[MACE-MPA-0+D3(BJ) (machine-learned potential)] Zr3TiO6Se2 [Pm, #6]: V/N = 15.1 Å³/atom
[EAM (force field)] W2Mo [P-3m1, #164], biaxially strained by +3% in the (0001) plane: V/N = 16.5 Å³/atom
[DFT-PBE] MnFeNi2 [Pmmm], -1% biaxial strain in the (100) plane: longest Mn bond length in the first coordination shell = 2.647 angstrom, (100) out-of-plane strain = 0.799 %
[RPBE] Hf2SnSiO8 [Imm2] (remark: doubtful: it includes the strain energy of another functional's geometry): energy relative to the ordered Cmm2 structure = -8.484 meV/atom
[DFT-PBEsol] NaLaZr2O6 [Imm2, #44], (001) plane strained biaxially by +3.6%, remaining dimensions unchanged: calculated energy band gap = 3.55 eV
[DFT-HSE06] ordered AlSe0.5S0.5, sheet, biaxially strained in plane by +3%: calculated E_g^dir = 2.810 eV
[DFT-PBEsol] CaSnO3 [Pm-3m], on the lattice of SrSnO3: calculated energy band gap = 1.24 eV; vs expt.: unstrained CaSnO3 (Pnma): optical gap 4.44 eV (at an unstated temperature)
[vdW-DF-cx] Ga2SeTe2 [R-3m, #166]: D(E) averaged from about 0.2 eV below to about 0.2 eV above E_F = 0.388 states/eV per atom
[vdW-DF-cx] WSSe [Cm], -1.5% uniaxial strain along [010]: V/N = 19.0 Å³/atom
[PET-OMat-S (machine-learned potential)] cubic Ti2C, biaxially strained by -0.5% in the (001) plane: strain energy = 0.283 meV/atom, half-trace of the in-plane stress tensor (compression negative) = -0.663 GPa
[DFT-PBE] hcp Zn [P63/mmc], at 10 GPa: D(E) averaged from about 0.2 eV below to about 0.2 eV above E_F = 0.192 states/eV per atom
[DFT-PBEsol] PdAuAg2 [Pmm2]: formation enthalpy = -0.07 eV atom⁻¹
[AM05] WMoO6 [Pmm2], -1.2% biaxial strain in the (001) plane (remark: doubtful: the gap is so narrow that the bands may be crossed or inverted): calculated energy band gap = 0.06 eV
[DFT-PBEsol] MgGeO3 [R32]: low-frequency dielectric constant = 11.4; vs expt.: MgGeO3 (Pbca): static permittivity 6.8 (polycrystal, microwave dielectric measurement)
[DFT-PBEsol] ordered Ge0.25Si0.75O2 [C2, #5], lattice fixed to that of SnSi3O8 (remark: doubtful): hole eff. mass (directional harmonic avg.) = 2.367 m₀
[revPBE] BaCaHf2O6 [P4/mmm, #123], at 5 GPa: calculated energy band gap = 3.65 eV
[DFT-PBE] B2AlN3 [R3, #146]: V/N = 7.5 Å³/atom
[MACE-MPA-0 (machine-learned potential)] HfZr2GeO8 [I-4, #82], biaxially strained by -0.5% in the (001) plane: V/N = 11.2 Å³/atom
[WC] VTe2, sheet: electron work function = 4.60 eV
[GW (G0W0 from PBE)] GeO [Cmc2_1, #36]: calculated energy band gap = 2.46 eV
[DFT-PBE] Al2TaNbN4O2 [P1, #1]: electron band mass = 2.97 m₀
[PET-OMat-S (machine-learned potential)] Hf2CrMoN4 [P4mm, #99] (remark: not the ground state): min. optical phonon freq. at Γ (imag. as negative) = 82.67 cm-1
[DFT-r2SCAN] Hf2ZrGeO8 [R3m]: hole eff. mass (directional harmonic avg.) = 1.097 m₀
[r²SCAN+rVV10] Na2TaNbO6 [R3, #146] (remark: doubtful): hole eff. mass (directional harmonic avg.) = 5.324 m₀